Calculated properties

According to DFT-r2SCAN, AuPdCs2O4 [Amm2] has a mean atomic volume of 24.4 Å3/atom.

According to optB86b-vdW, hexagonal GaTe [P63/mmc] has a mean atomic volume of 30.8 Å3/atom. Measurements on GaTe (C2/m) find a volume of 29.94 Å³/atom (diffraction).

At the DFT-r2SCAN level, double perovskite OsZnBa2O6 shows a mean atomic volume of 13.2 Å3/atom.

According to DFT-r2SCAN, Sn3Pt3Sc2 [P63/mcm] has a mean atomic volume of 20.4 Å3/atom.